DFT results

formula; space group; system; experiment; theory; result
Lu3Ru4Ge13; Pm-3n, cubic; -; -; r2SCAN; "crystallographic density Dx 8.73 g/cc; ΔE vs. competing phases 72 meV atom⁻¹; E_coh 4.81 eV/atom; electronic DOS g(EF) 0.30 per eV per atom"
Sr2Ca2GeTe2; Fdd2, orthorhombic; -; -; r2SCAN+rVV10; bulk modulus B 36 GPa
NdAcON (111) surface; P4/mmm, tetragonal; -; -; r2SCAN; work function 2.75 eV
NdFeO3; Pnma; -; -; r2SCAN+U; "shear modulus μ 86 GPa; modulus of elasticity 222 GPa"
trinickel tellurate; Ia-3, cubic; -; Ni3TeO6 (R3): formation enthalpy -1265 kJ/mol (powder, 298 K, transpiration vapour pressure); r2SCAN+U; heat of formation -1.23 eV/atom
Pt7AuSb16; P-1, triclinic; -; -; r2SCAN+rVV10; "crystallographic density Dx 10.59 g/cc; ΔE vs. competing phases 5 meV atom⁻¹; E_coh 4.27 eV/atom; electronic DOS g(EF) 0.20 per eV per atom"
Cs3Li2CuSeS2 (100) surface; P21/m, monoclinic; -; -; r2SCAN+rVV10; "electron affinity Eea calculated with a semilocal XC functional 0.04 eV; IE (semilocal DFT) 2.37 eV"
TlMg7ScSi7F48; P1, triclinic; -; -; HSE06; calculated band-gap energy 6.91 eV
TlTeO4; R-3m; (10-11) surface; -; r2SCAN+rVV10; VBM depth below vacuum 6.13 eV
PaHfC2; R-3m, rhombohedral; -; -; r2SCAN; heat of formation -0.79 eV/atom
Bi7Ni4PO24; Pmm2, orthorhombic; -; -; r2SCAN+U; "crystallographic density Dx 8.07 g/cc; ΔE vs. competing phases 123 meV atom⁻¹; electronic DOS g(EF) 0.05 per eV per atom"
OsAsP; P21/c, monoclinic; -; -; r2SCAN; heat of formation -0.44 eV/atom
Zr2MoSi2 (310) surface; P4/mbm, tetragonal; -; -; r2SCAN; specific surface energy 2.39 J/m^2
CsTmCdTe3; Cmcm; -; volume 36.54 Å³/atom (293 K, diffraction); r2SCAN+rVV10; average volume per atom 36.3 Å3/atom
AgInHfS4; P4122, tetragonal; -; -; r2SCAN+rVV10; "crystallographic density Dx 5.67 g/cc; ΔE vs. competing phases 7 meV atom⁻¹; E_coh 4.62 eV/atom"
UHf3C4; P4/nmm, tetragonal; -; -; PBEsol; magnetization M 0.00 Bohr magnetons per atom